First-principles data

| Crystal | Space group | Case | Method | Remark | Result | lab value |
|---|---|---|---|---|---|---|
| Nb11Ti | Immm, orthorhombic | - | PET-OMat-S (machine-learned potential) | - | volume 18.2 Å³/atom | - |
| AgCu3 | P63/mmc, hexagonal | - | DFT-LDA | doubtful: it includes the strain energy of another functional's geometry | energy of formation 0.09 eV/atom | - |
| Li2MgS6Y3 | C2/m, monoclinic | under +1.5% shear between [001] and [010] | HSE | - | density of states within about 0.4 eV of the Fermi level 0.207 states/eV per atom | - |
| La2Cu2O5 | Pbam | +0.8% biaxial strain in the (100) plane | PBEsol+DMFT | - | largest lasting moment of a d shell in the paramagnet 0.779 μB; largest instantaneous moment of a d shell 0.921 μB | - |
| AgAu5In4Sb4 | P-1 | +1.5% biaxial strain in the (100) plane | mBEEF | - | density of states within about 0.4 eV of the Fermi level 0.379 states/eV per atom | - |
| NaLi2Rh3Se6 | R-3 | - | GGA-PBEsol | - | mean electron mass 0.26 m_e | - |
| BrClH2O2PbSr | P3m1, trigonal | +1.6% [11-20] uniaxial strain | DFT-LDA | - | hole mass (harmonic mean over directions) 1.786 m_e; energy relative to the unstrained cell 0.615 meV/atom; uniaxial stress, positive in tension 0.674 GPa | - |
| BiCa2S5Tl | Cmc21, orthorhombic | 6 GPa | GGA-PBEsol | doubtful | hole mass (harmonic mean over directions) 0.650 m_e | - |
| Rh5Sn3 | Cmmm, orthorhombic | -3.6% isotropic strain within the (001) plane | HLE17 | - | density of states within about 0.2 eV of the Fermi level 0.716 states/eV per atom | - |
| Hg2LaZn | Fm-3m, cubic | - | PET-MAD-S 1.6 (machine-learned potential) | - | shear modulus (Hill average) 4.66 GPa; Young's modulus (Hill average) 13.66 GPa; elastic constant C11 81.01 GPa; elastic constant C12 61.45 GPa; elastic constant C44 2.69 GPa; Poisson's ratio (Hill average) 0.467 | - |
| Hf2MoO8Ti | C222, orthorhombic | - | PET-OMat-S (machine-learned potential) | - | bulk modulus 177 GPa | - |
| Fe2NS3 | C2/m, monoclinic | C2/m-ordered, unlike-pair fraction 50% | r²SCAN | - | calculated band gap 0.00 eV | - |
| Br | Cmce, orthorhombic | 1 GPa | HSE06+D3 | - | calculated band gap 2.82 eV | - |
| Cr3B4 | Immm | at 12 GPa | PET-OMat-S (machine-learned potential) | - | volume 7.7 Å³/atom | Cr3B4 (Immm) at ambient pressure: volume 8.20 Å³/atom (diffraction) |
| C10H8BF2N2 | P-1 | - | rVV10 | - | calculated band gap 0.00 eV | - |
| MgNa4Se8Si2Zn | Amm2, orthorhombic | - | GGA-PBEsol | - | calculated smallest direct gap 1.078 eV | - |
| Au8Ge | I4/mmm, tetragonal | - | PET-MAD-S 1.6 (machine-learned potential) | - | volume 17.7 Å³/atom | - |
| AgCaO2 | P4/mmm, tetragonal | - | GGA-PBEsol | - | density of states within about 0.2 eV of the Fermi level 0.320 states/eV per atom; mean Fermi velocity 5.779 10⁵ m/s | - |
| BrCINPSr2 | Pm, monoclinic | - | HLE17 | - | calculated band gap 3.37 eV | - |
| CsKInBi | R3m | at 0.5 GPa | BLYP | - | mean electron mass 0.53 m_e | - |
| MgPbSn2Te4 | Imma | Imma order with 62% unlike pairs | GGA-PBEsol | - | energy of formation -0.42 eV/atom | - |
| Cu2MnS3SeSi | Cm, monoclinic | 5 GPa | PET-OMat-S (machine-learned potential) | - | volume 18.2 Å³/atom | - |
| Nb3Se8V | P-6m2, hexagonal | - | DFT-LDA | doubtful | energy of formation -0.83 eV/atom | - |
| Fe2RuTa | P4/mmm, tetragonal | - | DFT-LDA | doubtful | energy of formation -0.12 eV/atom | - |
| AgH2OCl | Pmma | -1% biaxial strain in the (001) plane | DFT-LDA | doubtful | hole mass (harmonic mean over directions) 1.061 m_e | - |
| C2H5N11O2 | P-1 | - | GGA-PBEsol | - | calculated band gap 1.95 eV | - |
| Cr3V2 | I4/mmm, tetragonal | -1% isotropic strain within the (001) plane | r²SCAN | - | volume 11.8 Å³/atom | - |
| Ge2Ti | I4/mmm, tetragonal | - | HSE | doubtful: the cell is unstable against strain in DFT | elastic constant C11 29.22 GPa; elastic constant C12 224.3 GPa; elastic constant C13 98.27 GPa; elastic constant C33 198.6 GPa; elastic constant C44 110.4 GPa | - |
| Pt5Ni4Ag | P4/mmm | - | EAM (force field) | - | lowest optical phonon at the zone centre (negative if imaginary) 35.22 cm⁻¹ | - |
| Nb2Pt | P4/nmm, tetragonal | - | GGA-PBEsol | - | lowest optical phonon at the zone centre (negative if imaginary) 72.15 cm⁻¹ | - |
| Co3Si | Cmcm | - | r²SCAN | - | net moment 0.86 μB/atom | - |
| Zr4Ir4FeCoNi2Al4 | I-42m | - | GGA-PBEsol | - | volume 14.8 Å³/atom | - |